Calculated properties

[PBEsol] Si (Ia-3), (110) surface, 9.4 Å film, hydrogen-capped: theoretical smallest direct gap = 0.483 eV; vs expt.: bulk Si (Ia-3): band gap 0.03 eV (far-infrared transmission)
[PBE+D4] In3P2As (I-4m2), (100) surface, 4.2 Å film: theoretical smallest direct gap = 1.672 eV
[PBE] rhombohedral bismuth (R-3m, no. 166), (0001) surface plane, 3.8 Å thick film: theoretical smallest direct gap = 0.523 eV; vs expt.: bulk Bi (R-3m): smallest direct gap 0.01 eV (semimetal, gap at L point, approximate)
[HSEsol] 1T-tin diselenide (P-3m1, no. 164), two-dimensional crystal, thickness of 2 layers: theoretical smallest direct gap = 1.564 eV; vs expt.: bulk SnSe2 (CdI2 type, P-3m1): smallest direct gap 1.97 eV (single crystal, 77 K, allowed direct transitions, optical absorption edge)
[HSE06@PBE] Mg3SSe2 (I-4m2), (100) surface, 8.3 Å film: theoretical smallest direct gap = 3.821 eV
[PBE+D3] Bi₂Sb₂Se₃Te₃ (C2/m, no. 12), two-dimensional crystal, thickness of 2 layers: theoretical smallest direct gap = 0.447 eV
[PBE+D3(BJ)] cubic Ag2O (Pn-3m), (111) surface, 11.1 Å film: theoretical smallest direct gap = 0.402 eV; vs expt.: bulk Ag2O (Pn-3m): band gap 1.4 eV
[HSE06@PBE] MgCdZnO₃ (P3m1, no. 156), (11-20) surface plane, 9.4 Å thick film: theoretical smallest direct gap = 2.203 eV